First-principles data

DFT (PBE) predicts that OsSi (osmium monosilicide) (Pm-3m) has a near-Fermi-level density of states (DOS, window half-width ≈ 0.4 eV) of 0.167 states/eV per atom.
PET-OMAD-S (machine-learned potential) gives pyrite-type magnesium ditelluride (Pa-3) an arithmetic mean of the Voigt and Reuss shear moduli of 23.85 GPa, a polycrystalline Young's modulus (Hill) of 59.98 GPa, a C11 of 72.98 GPa, a C12 of 25.29 GPa, a C44 of 23.86 GPa and a Voigt-Reuss-Hill Poisson ratio ν_VRH of 0.257.
DFT (PBEsol) gives ordered NaI0.25Cl0.75 (Pm-3m) a volumetric mass density of 2.667 g/cm³, a nearest-neighbor distance averaged over all atoms of 2.936 Å, an a-axis lattice constant of 5.872 Å, an avg. distance from Cl to its 6 NNs of 2.936 Å and an avg. distance from I to its 6 NNs of 2.936 Å.
DFT (PBEsol) predicts that antifluorite disodium telluride (-1.6% uniaxial strain along [110]) has a polycrystalline longitudinal sound velocity of 3.442 km s⁻¹, a vt (polycrystal) of 1.942 km s⁻¹ and a Debye temperature from elastic constants of 203.8 K.
DFT (PBEsol) gives hexagonal zinc monosulfide (+1.5% biaxial strain in the (0001) plane) an out-of-plane strain normal to (0001) of -0.931 %.
DFT (PBEsol) gives LuNi2 Laves phase (Fd-3m) an electron-phonon coupling constant λ of 0.184 and a conduction-electron mean free path at 300 K of 7.620 nm.
DFT (PBEsol) gives 1T-palladium ditelluride (at 3 GPa) an a-axis lattice constant of 4.004 Å, a unit-cell edge length c of 4.964 Å, a volumetric mass density of 8.713 g/cm³, a nearest-neighbor distance averaged over all atoms of 2.679 Å, a d_min(Pd–first shell) of 2.679 Å and a distance from palladium to the furthest atom in its first coordination sphere of 2.679 Å. When PdTe2 (Cd(OH)2 (C6) type, P-3m1) at ambient pressure is measured, the density is 8.33 g/cm³ (single crystal, pycnometry). When PdTe2 (merenskyite, P-3m1) at ambient pressure is measured, a = 4.037, c = 5.132 Å.
SevenNet-l3i5 (machine-learned potential) predicts that TaNb2CN2 (P-6m2) has a cell volume per atom of 11.3 Å³ per atom.
DFT (PBEsol) gives CuRhAl2 (P4/mmm) (remark: without LO-TO splitting) a highest optical phonon frequency at Γ of 334 cm^-1.
DFT (PBE) predicts that HfZrN2 (P-6m2) has a near-Fermi-level density of states (DOS, window half-width ≈ 0.2 eV) of 0.265 states/eV per atom, an arithmetic mean of the Voigt and Reuss shear moduli of 150.8 GPa, a polycrystalline Young's modulus (Hill) of 377.4 GPa, a C11 of 495.7 GPa, a C12 of 145.3 GPa and a C13 of 117.3 GPa.
DFT (PBEsol) predicts that HfNbCN (I4_1md) has a lowest Γ-point phonon frequency excluding acoustic modes (imaginary reported as negative) of 151.3 cm^-1.
DFT (PBEsol) gives B2 IrAl (Pm-3m) a cell volume per atom of 13.4 Å³ per atom.
DFT (r2SCAN) gives hcp Li (P63/mmc) a Debye temperature from elastic constants of 380.4 K. When it is measured, the Debye temperature is 355 K (hcp, calorimetric).
DFT (PBEsol) gives Na2HgO2 (I4/mmm) (-4.5% biaxial strain in the (001) plane, other dimensions held) a computed smallest direct gap of 1.591 eV.
PET-OMat-S (machine-learned potential) predicts that WNbCSi (Pmm2) (remark: without LO-TO splitting) has a highest optical phonon frequency at Γ of 573 cm^-1.
DFT (PBEsol) predicts that RuCoSi2 (P4/mmm) has a compression modulus of 256 GPa.
r²SCAN+rVV10 gives CuAu-ordered Ga0.5Al0.5N (+1% biaxial strain in the (001) plane) an energy relative to the unstrained structure of 1.773 meV per atom and a ⟨σ∥⟩ (tension positive) of 2.675 GPa.
DFT (PBEsol) predicts that SrPbMo2O8 (I-4) has a cell volume per atom of 14.6 Å³ per atom.
DFT (PBEsol) predicts that zinc-blende aluminium arsenide (F-43m) (+1.6% biaxial strain in the (111) plane, other dimensions held) has a computed smallest direct gap of 1.551 eV. Experiment gives unstrained AlAs (F-43m) a smallest direct gap of 3.13 eV.
MS2 predicts that rock-salt strontium monotelluride (at 2 GPa) has a hole conductivity effective mass (directional harmonic mean) of 0.371 m0.
revPBE predicts that NaNCO (R3m) has a heat of formation of -0.94 eV per atom. As measured, NaNCO (R3m) has a formation enthalpy of -1.05 eV/atom (298.15 K, critically evaluated thermochemical data).
PBEsol+D3(BJ) predicts that defect chalcopyrite mercury gallium sulfide (I-4) has a computed band gap Eg of 1.65 eV. Experimentally, it has a band gap of 2.84 eV (300 K, same data interpreted as direct gap, unpolarized, optical measurements).
MACE-MPA-0 (machine-learned potential) predicts that zinc-blende ZnTe (-0.5% biaxial strain in the (110) plane) has a cell volume per atom of 29.7 Å³ per atom. Measurements on unstrained ZnTe (F-43m) find a volume of 28.22 Å³/atom (diffraction).
WC gives ScAlN2 (P4/mmm) (+3.6% uniaxial strain along [110]) a CBM effective mass of 0.23 m0.
DFT (PBEsol) gives zinc-blende gallium monophosphide (F-43m) (remark: without LO-TO splitting) a highest optical phonon frequency at Γ of 357 cm^-1. Experimentally, GaP (F-43m) has a highest zone-centre phonon of 364.8 cm⁻¹ (far-infrared ellipsometry).
DFT (r2SCAN) gives rock-salt lead monoselenide (+1.5% biaxial strain in the (001) plane) a cell volume per atom of 30.2 Å³ per atom. In experiments on unstrained PbSe (Fm-3m), the volume is 28.71 Å³/atom (diffraction).
PBE0@PBE gives beta-cristobalite SiO2 (I-42d) (-2% uniaxial strain along [001]) a computed band gap Eg of 8.44 eV. In the lab, unstrained SiO2 (phase not stated) shows a band gap of 9.0 eV (300 K).
DFT (PBEsol) gives Heusler NbRu2Al (at 12 GPa) a Voigt-Reuss-Hill Poisson ratio ν_VRH of 0.297, a polycrystalline longitudinal sound velocity of 7.108 km s⁻¹, a vt (polycrystal) of 3.822 km s⁻¹ and a Debye temperature from elastic constants of 530.4 K.
DFT (PBEsol) gives MgZn2SSe2 (I-4m2) a lowest Γ-point phonon frequency excluding acoustic modes (imaginary reported as negative) of 60.59 cm^-1, an average high-frequency dielectric constant of 6.002, a mean phonon thermal conductivity κph at a temperature of 300 K of 11.10 W/mK, a lattice thermal conductivity κ⊥ (normal to c) at 300 K of 12.74 W/mK, a directionally averaged lattice thermal conductivity at 300 K without isotope scattering of 11.59 W/mK and a n∞ (orientational average) of 2.450.
DFT (PBEsol) gives zinc-blende cadmium(II) telluride (-1.2% biaxial strain in the (001) plane) a volumetric mass density of 5.873 g/cm³, a nearest-neighbor distance averaged over all atoms of 2.804 Å, a d_min(Te–first shell) of 2.804 Å, a distance from tellurium to the furthest atom in its first coordination sphere of 2.804 Å and an out-of-plane strain normal to (001) of 1.609 %. Experimentally, unstrained CdTe (cubic, F-43m) has a density of 5.87 g/cm³ (300 K).
DFT (LDA) predicts that NaN3 (R-3m) (at 10 GPa) has a hole conductivity effective mass (directional harmonic mean) of 1.718 m0.
DFT (LDA) gives GaBP2 (P3m1) (remark: doubtful: the gap is so narrow that the bands may be inverted) a CBM effective mass of 0.32 m0.